Within GGA-PBE, Mg₂SSn₂Te₃ (space group No. 47) (biaxial ε∥ = +1.5%, (001) plane) is found to have an electronic DOS in a window of about ±0.2 eV centered on the Fermi energy of 0.096 states/eV per atom. BrCl₂Lu₂P (space group No. 10) (at the lattice parameters of Sc₂PCl₂Br) was studied in PBE+D3(BJ), where its mean NN distance equals 2.551 Å and its mean first-shell distance ⟨R⟩ for the Lu site equals 2.589 Å. AlBiGaP (space group No. 25) was studied in PET-MAD-S 1.6 (machine-learned potential), where its formation energy equals -0.2 eV/atom. Within GGA-PBEsol, Ti (space group Fm-3m) is found to have a DOS at EF of 1.653 states/eV per atom, an avg. Fermi velocity vF of 3.591 10⁵ m/s and an energy per atom referenced to the P6/mmm structure of 70.26 meV/atom. Within HSE, a sheet of GaSe is found to have an E_vac − E_VBM of 6.3 eV. Within GGA-PBE, RuS₂ (space group No. 164) (remark: doubtful: it includes the strain energy of another functional's geometry) is found to have a formation energy of -0.2 eV/atom. As measured, RuS2 (Pa-3) has a formation enthalpy of -49.2 kcal/mol (298 K). Within GGA-PBE, BaLiLuO₆Te (space group No. 216) is found to have a volume per atom of 13 Å³ per atom. Within PBE+U, GeMg₂O₆Ti (space group No. 146) (biaxial ε∥ = -2.4%, (10-10) plane) (remark: doubtful) is found to have a hole eff. mass (directional harmonic avg.) of 1.387 m0. AuGe₂Pt (space group No. 58) was studied in SevenNet-l3i5 (machine-learned potential) (remark: without LO-TO splitting), where its maximum zone-center phonon frequency (no LO-TO splitting) equals 212 cm^-1. Ba₄ClFP₂ (space group No. 12) (biaxial ε∥ = +0.5%, (010) plane) was studied in GGA-PBEsol, where its cell length a equals 14.43 Å, its unit-cell edge length b equals 4.526 Å, its c equals 7.926 Å, its density equals 4.344 g/cc, its mean NN distance equals 3.139 Å and its distance from barium to the closest atom in its first coordination shell equals 3.120 Å. Within MACE-MPA-0 (machine-learned potential), Co₂Cu₂Ni₃ (space group No. 160) (ε_biax = -3% in the (0001) plane, all other strains zero) is found to have an E_strain of 33.22 meV/atom and a direction-averaged in-plane stress σip (positive for tension) of -17.48 GPa. Within MACE-MPA-0 (machine-learned potential), Mg₄N₄Re (space group No. 215) is found to have a compression modulus of 87 GPa. Co₅Mg₃O₈ (space group No. 156) was studied in rigid-ion Morse (force field) (remark: not the ground state), where its frequency of the lowest Γ-point optical mode (negative values denote imaginary frequencies) equals 46.56 cm^-1. Within PET-OMAD-S (machine-learned potential), CuBr (space group Pa-3) (at 4 GPa) is found to have a volume per atom of 18 Å³ per atom. In experiments on CuBr (F-43m) at ambient pressure, the volume is 23.03 Å³/atom (diffraction). Within GFN1-xTB (tight binding), PtS (space group P42/mmc) (+2% biaxial strain in the (001) plane) (remark: doubtful: it relaxed to a cell whose proportions differ from the given one's by over 8%; without LO-TO splitting) is found to have a maximum zone-center phonon frequency (no LO-TO splitting) of 377 cm^-1. Within GGA-PBE, AlN₃ScY (space group No. 156) is found to have a volume per atom of 12 Å³ per atom. B3P2Sb (space group Cmc21) was studied in SevenNet-l3i5 (machine-learned potential), where its formation energy equals -0.1 eV/atom. Al₂CNZr₄ (space group No. 164) (-4.5% uniaxial strain parallel to [11-20]) was studied in r²SCAN, where its electronic DOS in a window of about ±0.2 eV centered on the Fermi energy equals 0.355 states/eV per atom. A freestanding sheet of I₂NbSSe was studied in GGA-PBEsol, where its theoretical band gap equals 1.3 eV. Within PBE+D3(BJ), Ga₄SSe₂Te (space group No. 156) (biaxial ε∥ = +1.5%, (0001) plane) is found to have a theoretical band gap of 0.4 eV. CO₄Sn (space group No. 5) was studied in LDA, where its electron effective mass equals 0.43 m0. Within GGA-PBE, Al₁₁Ni₂TaTi₂ (space group No. 99) (biaxial ε∥ = +1%, (100) plane) is found to have a c of 16.03 Å, a density of 4.695 g/cc, a mean NN distance of 2.706 Å, a distance from nickel to the closest atom in its first coordination shell of 2.572 Å, a largest Ni–ligand distance in the first coordination shell of 2.929 Å and an out-of-plane strain normal to (100) of -0.735 %. Within r²SCAN, As₄Co₃Ni₃P₂ (space group No. 8) (ε_biax = +1.6% in the (010) plane, all other strains zero) is found to have an electronic DOS in a window of about ±0.4 eV centered on the Fermi energy of 0.443 states/eV per atom. Within CHGNet 0.3.0 (machine-learned potential), cubic GeTe is found to have a volume per atom of 27 Å³ per atom. Experimentally, it has a volume of 26.81 Å³/atom (diffraction).